First-principles data

1. TaFeP (space group F-43m): r²SCAN shear modulus G 119.1 GPa, tensile modulus 306 GPa
2. orthorhombic CrF₆MgRb₂ (space group #65): r2SCAN+U highest magnetic moment on any atom 3.12 μ_B, net magnetization 0.00 T, lowest energy among non-FM spin configurations, referenced to FM -2.2 meV per magnetic atom
3. KAu3S2 (space group P-3m1): HSEsol calculated minimum direct band gap 2.54 eV, crystallographic density Dx 7.20 g/cc, ΔE vs. competing phases 1 meV/atom
4. monoclinic CrF₄V (space group #14): r2SCAN+U crystallographic density Dx 3.92 g/cc, ΔE vs. competing phases 15 meV/atom
5. tetragonal Cl₂Co (space group #136): GGA-PBE highest magnetic moment on any atom 2.40 μ_B, net magnetization 0.00 T, lowest energy among non-FM spin configurations, referenced to FM -60 meV per magnetic atom; vs lab value: Cl2Co (rhombohedral, R-3m): ordered moment = 3.1 μB (for Co, neutron diffraction)
6. monoclinic As₂Be₄Rb₂Si (space group #10): r2SCAN+rVV10 net magnetic moment μ 0.00 μ_B/atom
7. rock-salt LaSb: HSE06 with spin-orbit coupling Eg(HSE06) − Eg(HSE06+SOC) 0.00 eV
8. monoclinic Cl₅CoSc₄ (space group #12): r²SCAN crystallographic density Dx 3.12 g/cc, ΔE vs. competing phases 20 meV/atom, atomization energy per atom 4.48 eV/atom
9. tetragonal Ba₂CuO₆U (space group #139): r2SCAN+U (remark: the magnetic order is undecided) net magnetic moment μ 0.10 μ_B/atom
10. cubic HgS (space group #205): GGA-PBE cell volume per atom 24.2 Å3/atom; vs lab value: HgS (F-43m): volume = 25.05 Å³/atom (diffraction)
11. monoclinic MgO₇ReV (space group #4): r²SCAN shear modulus G 10.2 GPa, tensile modulus 26 GPa
12. monoclinic ClH₃LiN (space group #4): optB86b-vdW layer exfoliation energy 20.3 meV/Å²
13. cubic O₂Po (space group #225): r²SCAN cell volume per atom 13.5 Å3/atom; vs lab value: volume = 15.33 Å³/atom (diffraction)
14. tetragonal GePd₃ (space group #140): r2SCAN, harmonic frequency of the lowest-lying optic mode at the Brillouin-zone centre (r²SCAN, imaginary taken as negative) 22 cm-1, highest zone-centre mode frequency from r²SCAN, neglecting LO–TO splitting 253 cm-1, ω_min at cell-doubling q-points (r2SCAN, negative if imaginary) 29 cm-1, largest imaginary phonon frequency (r2SCAN, given as negative, 0 if none) 0 cm-1, upper limit of the r2SCAN phonon spectrum 253 cm-1, r²SCAN mean phonon frequency 137 cm-1
15. B2 IrY: GGA-PBE net magnetic moment μ 0.00 μ_B/atom
16. CsNiS2 (space group Immm): r2SCAN+rVV10 net magnetic moment μ 0.00 μ_B/atom
17. tetragonal CsTaTe₄Tl₂ (space group #121): r2SCAN+rVV10 incompressibility 18 GPa
18. tetragonal NiTi₂ (space group #139): r²SCAN net magnetic moment μ 0.00 μ_B/atom
19. trigonal Li₇Pt₂ (space group #164): r²SCAN cell volume per atom 14.1 Å3/atom
20. monoclinic Cl₅VW (space group #12): r2SCAN+U+rVV10 heat of formation -1.29 eV/atom
21. monoclinic Co₂LiO₈P₂ (space group #5): r2SCAN+U cell volume per atom 13.2 Å3/atom
22. Ba2CaMg3P4 (space group P-4m2): HSEsol heat of formation -1.03 eV/atom
23. C1b MnNiSb, transition: Curie: PBE linear response, mean field Curie temperature TC in the mean-field approximation (linear-response method) 1222 K
24. tetragonal CsInTe₂ (space group #140): GGA-PBE crystallographic density Dx 4.98 g/cc, ΔE vs. competing phases 22 meV/atom, atomization energy per atom 2.70 eV/atom